Calculated properties

## 3C-SiC (F-43m)
SevenNet-l3i5 (machine-learned potential) results
cell volume per atom: 10.5 A^3/atom
measured: volume = 10.35 Å³/atom (diffraction)

## Ruddlesden-Popper Ba2ZrO4 (I4/mmm)
PET-OMat-S (machine-learned potential) results
cell volume per atom: 17.4 A^3/atom
measured: volume = 17.16 Å³/atom (diffraction)

## Hg₂S (Pn-3m)
DFT (PBEsol) results
cell volume per atom: 35.6 A^3/atom

## ordered MoAs₀.₅P₀.₅ (P-6m2)
PET-MAD-S 1.6 (machine-learned potential) results
cell volume per atom: 15.3 A^3/atom

## antifluorite Rb₂Se
PET-OMAD-S (machine-learned potential) results
cell volume per atom: 41.9 A^3/atom
measured: volume = 42.97 Å³/atom (diffraction)

## beta-brass (CuZn) (Pm-3m)
r2SCAN meta-GGA results
cell volume per atom: 12.4 A^3/atom
measured: volume = 12.77 Å³/atom (diffraction)

## LaIn₃ (Pm-3m), ε_[110] = +3%, uniaxial
DFT (PBEsol) results
cell volume per atom: 26.4 A^3/atom

## Ga₃P₂Sb (I-4m2)
PET-OMat-S (machine-learned potential) results
cell volume per atom: 23.7 A^3/atom

## TiIrCoAl (P4mm)
DFT (PBE) results
cell volume per atom: 13.6 A^3/atom

## cubic TiC, (001) biaxial strain, ε = +1.2%
DFT (PBE) results
cell volume per atom: 10.4 A^3/atom
measured: unstrained TiC (Fm-3m): volume = 10.13 Å³/atom (diffraction)

## AlScIn₂N₄ (R3m)
vdW-DF-cx results
cell volume per atom: 11.4 A^3/atom

## KMgBi (P4/nmm)
SevenNet-0 (machine-learned potential) results
cell volume per atom: 35.3 A^3/atom

## defect chalcopyrite ZnAl₂Te₄
PET-OMAD-S (machine-learned potential) results
cell volume per atom: 29.8 A^3/atom

## TiTaSi₂ (P4/mmm)
r2SCAN meta-GGA results
cell volume per atom: 14.9 A^3/atom

## cubic SrF2 (Fm-3m)
DFT (PBEsol) results
cell volume per atom: 16.0 A^3/atom
measured: volume = 15.54 Å³/atom (diffraction)

## beta-LiAl (Fd-3m), at 5 GPa
PET-MAD-S 1.6 (machine-learned potential) results
cell volume per atom: 14.5 A^3/atom

## zinc-blende GaAs, external pressure of 6 GPa
GFN1-xTB (tight binding) results
cell volume per atom: 22.1 A^3/atom
measured: GaAs (F-43m) at ambient pressure: volume = 22.59 Å³/atom (diffraction)

## LiPt (P-6m2)
PET-OMat-S (machine-learned potential) results
cell volume per atom: 13.9 A^3/atom
measured: volume = 13.62 Å³/atom (diffraction)

## ZrVN₂ (R-3m)
DFT-LDA results
cell volume per atom: 9.9 A^3/atom

## VNb (Pm-3m)
MACE-MPA-0 (machine-learned potential) results
cell volume per atom: 15.7 A^3/atom

## TiVGe2 (P4/mmm)
DFT-LDA results
cell volume per atom: 15.5 A^3/atom

## InGaN2 (R3m)
DFT-LDA results
cell volume per atom: 13.2 A^3/atom

## In (I4/mmm), at 1 GPa
PET-OMAD-S (machine-learned potential) results
remark: doubtful: it relaxed to a cell whose proportions differ from the given one's by over 8%
cell volume per atom: 25.0 A^3/atom
measured: In (I4/mmm) at ambient pressure: volume = 26.14 Å³/atom (diffraction)

## CaCd₂Sb₂ (P-3m1)
PET-OMAD-S (machine-learned potential) results
cell volume per atom: 27.8 A^3/atom
measured: volume = 28.44 Å³/atom (diffraction)

## Lu (P6₃/mmc), (0001) biaxial strain, ε = +2%
MACE-MPA-0 (machine-learned potential) results
cell volume per atom: 29.7 A^3/atom
measured: unstrained Lu (P63/mmc): volume = 29.69 Å³/atom (diffraction)

## vacancy-ordered double perovskite Cs₂TeI₆, external pressure of 1 GPa
DFT (PBEsol) results
cell volume per atom: 40.7 A^3/atom

## TiHfCN (P3m1)
MACE-MPA-0 (machine-learned potential) results
cell volume per atom: 11.1 A^3/atom

## Ga₂AlN₃ (P3m1), (0001) biaxial strain, ε = +1%
DFT (PBEsol) results
cell volume per atom: 11.2 A^3/atom

## cubic K₃Sb
PET-MAD-S 1.6 (machine-learned potential) results
cell volume per atom: 37.4 A^3/atom
measured: volume = 38.29 Å³/atom (diffraction)

## rorisite (CaFCl) (P4/nmm), -1.5% biaxial strain in the (001) plane
DFT (PBEsol) results
cell volume per atom: 16.5 A^3/atom
measured: unstrained CaFCl (P4/nmm): volume = 17.23 Å³/atom (diffraction)

## frankdicksonite (BaF₂), external pressure of 8 GPa
PET-OMAD-S (machine-learned potential) results
cell volume per atom: 17.5 A^3/atom
measured: BaF2 (Fm-3m) at ambient pressure: volume = 19.86 Å³/atom (diffraction)

## TaW₂Ti (Pmmm)
EAM (force field) results
cell volume per atom: 16.7 A^3/atom